{"formula": "orthorhombic Li2HSeCl", "sg": "Imma", "xc": "MACE-MPA-0 (machine-learned potential)", "Debye temperature from elastic wave velocities [K]": 199.5}
{"formula": "2H delafossite CuGaO2", "case": "(0001)-plane biaxial strain: +2%", "xc": "r2SCAN", "ε(0)": 10.1}
{"formula": "orthorhombic W2MoSi6", "sg": "C222", "case": "(001)-plane biaxial strain: +2%", "xc": "PBE", "remark": "without LO-TO splitting", "highest Γ-point phonon frequency [cm⁻¹]": 412}
{"formula": "orthorhombic W3MoO12", "sg": "Pmm2", "case": "(001)-plane biaxial strain: -2.4%", "xc": "PBE", "volume per atom [Å³/atom]": 14.3}
{"formula": "wurtzite CdO", "xc": "PBE+U", "volume per atom [Å³/atom]": 16.8, "measured": "CdO (Fm-3m): volume 12.94 Å³/atom (diffraction)"}
{"formula": "CaGa2Si2O8", "sg": "P-3c1", "xc": "vdW-DF-cx", "remark": "doubtful: it includes the strain energy of another functional's geometry", "ΔE_f [eV per atom]": -2.57}
{"formula": "tetragonal TaSbO5", "sg": "I4mm", "xc": "LAK", "remark": "doubtful", "hole conductivity effective mass (directional harmonic mean) [m0]": 1.450}
{"formula": "L21 TiCo2Sn", "case": "pressure: 4.5 GPa", "xc": "LDA", "net magnetic moment μ [Bohr magnetons per atom]": 0.40, "measured": "TiCo2Sn (L2_1, Fm-3m) at ambient pressure: saturation moment per atom 0.482 μB"}
{"formula": "tetragonal CaMnFeP2", "sg": "I-4m2", "case": "(001)-plane biaxial strain: -1%", "xc": "PBEsol", "volume per atom [Å³/atom]": 14.0}
{"formula": "monoclinic YScGa4N6", "sg": "Cm", "case": "(100)-plane biaxial strain: -1.6%", "xc": "B3LYP", "calculated direct band gap [eV]": 4.377}
{"formula": "NaCl-type YSe", "case": "(001)-plane biaxial strain: -2%", "xc": "MACE-MPA-0 (machine-learned potential)", "remark": "without LO-TO splitting", "highest Γ-point phonon frequency [cm⁻¹]": 195}
{"formula": "trigonal MgZn2O3", "sg": "P3m1", "xc": "PBE", "second-order elastic constant C33 [GPa]": 213.8, "second-order elastic constant C44 [GPa]": 36.59}
{"formula": "monoclinic YSc2AlN4", "sg": "C2", "xc": "PBEsol", "remark": "doubtful: the gap is so narrow that the bands may be inverted", "hole conductivity effective mass (directional harmonic mean) [m0]": 0.319}
{"formula": "tetragonal ZrO2", "sg": "P4_2/nmc", "case": "+3.6% uniaxial deformation along [110], cell otherwise fixed", "xc": "r2SCAN", "remark": "doubtful", "hole conductivity effective mass (directional harmonic mean) [m0]": 1.373}
{"formula": "EuGeN2", "sg": "P3m1", "case": "+1.2% uniaxial strain along [1-100]", "xc": "PBEsol", "mean magnitude of the group velocity on the Fermi surface [10⁵ m/s]": 0.946, "maximum atom-resolved spin moment [μ_B]": 6.372, "energy relative to the unstrained structure [meV/atom]": 0.307, "uniaxial stress σ (positive in tension) [GPa]": 0.506}
{"formula": "In3GaSe3S", "sg": "P3m1", "case": "-2% biaxial strain in the (0001) plane", "xc": "r2SCAN+D3(BJ)", "volume per atom [Å³/atom]": 26.8}